formula & symmetry & case & theory & theoretical smallest direct gap [eV] & observed \\
\hline
BaAlSiH & P3m1 & under biaxial strain of +1% in the (0001) plane & HSE06@PBE & 1.477 & - \\
CdAl2Se4 & Fd-3m & - & PBEsol & 1.216 & CdAl2Se4 (I-4): band gap 2.95 eV (single crystal, 295 K, transmittance and reflectance) \\
BaPbZr$_2$O$_6$ & P4/mmm & under biaxial strain of +1% in the (001) plane & GW (G₀W₀@PBE) & 4.101 & - \\
SnGe3O8 & Immm & +0.8% uniaxial strain along [010] & HSE06@PBE & 2.953 & - \\
AlInO$_3$ & R3c & - & LDA & 2.209 & - \\
ordered Ge$_{0.25}$Si$_{0.75}$ & P$\bar{4}$m2 & under biaxial strain of +3% in the (100) plane & B3LYP & 1.765 & - \\
PbBr$_2$ & Cmce & under biaxial strain of +2% in the (001) plane & rev-vdW-DF2 & 2.451 & unstrained PbBr2 (Pnma): band gap 4.1 eV (8 K, two-photon excitation spectroscopy) \\
MgY2S4 & Fd-3m & on the lattice of MgSc2S4 & HSE06 & 2.535 & - \\